First-principles data

Rh$_{5}$SiGe$_{2}$ in Pmc2$_{1}$, no. 26 by r²SCAN → mass per unit volume 10.26 g/cm³, average nearest-neighbour interatomic distance 2.404 Å, a 3.902 Å, cell length b 5.450 Å, c 10.47 Å, avg. distance from Si to its 6 NNs 2.464 Å
MgCu$_{2}$SnSe$_{4}$ in P$\bar{4}$2m, no. 111, I$_{Se}$, 3.12% I substitution by r²SCAN → DOS near E$_{F}$ (about ±0.4 eV) 0.099 states/eV per atom
CaPd3Al2 in P6/mmm by PBEsol (remark: doubtful) → DOS near E$_{F}$ (about ±0.4 eV) 0.280 states/eV per atom
Y$_{5}$Ru$_{2}$O$_{12}$ in C2/m, no. 12 by SevenNet-l3i5 (machine-learned potential) → polycrystalline shear modulus in the Voigt-Reuss-Hill approximation 60.33 GPa, polycrystalline Young's modulus (Hill) 160.7 GPa, Poisson's ratio from the Hill-averaged bulk and shear moduli 0.332, longitudinal acoustic velocity (polycrystalline average) 6.607 km s⁻¹, speed of sound (shear waves, polycrystal) 3.317 km s⁻¹, Debye temperature (elastic) 466.7 K
CaBi in P4/mmm, (110) surface, 5.2 Å film by WC → calculated energy gap 0.0 eV
Ti$_{3}$InS$_{6}$ in R$\bar{3}$, no. 148, Sc$_{In}$, site fraction 1/4 by r²SCAN → a 5.940 Å, c 19.84 Å, average distance from the dopant site to its 6 nearest neighbors 2.627 Å, relative change in volume per atom -13.08 %
hexagonal GaTe, Ge$_{Te}$, site fraction 1/16 by DD-RSH-CAM → calculated maximum bandgap in the neighbourhood of the Fermi energy 0.993 eV, calculated HOMO-LUMO energy gap ΔE$_{HL}$ 0.993 eV; vs lab value: GaTe (P63/mmc): smallest direct gap = 1.45 eV (film, optical transmission)
Ca$_{4}$Al$_{3}$Si in Pmm2, no. 25, Al$_{Si}^{×}$, 32 atoms per supercell, pure elements as reference by SCAN+rVV10 (remark: doubtful: it includes the strain energy of another functional's geometry) → defect formation energy 0.8 eV
Zr$_{3}$IrRhAuZn$_{3}$ in P3, no. 143, Al$_{Zn}$, site fraction 1/9 by r²SCAN → a 7.278 Å, c 3.391 Å, average distance from the dopant site to its 4 nearest neighbors 2.610 Å, relative change in volume per atom 0.295 %
Pd6Cu5Ge in Immm, neutral Cu vacancy (next to 8 Pd), 24-atom cell, from the pure elements by PET-OMat-S (machine-learned potential) → defect formation energy 0.7 eV
ordered SrS$_{0.2}$Se$_{0.8}$ in I4/mmm, no. 139, (100) slab, thickness t = 6.5 Å by PBEsol → ionisation energy 3.7 eV
CaScNi$_{2}$Al$_{4}$ in Amm2, no. 38, Na$_{Ca}$, site fraction 1/4 by PET-OMat-S (machine-learned potential) → substitution energy E$_{sub}$ 1.2 eV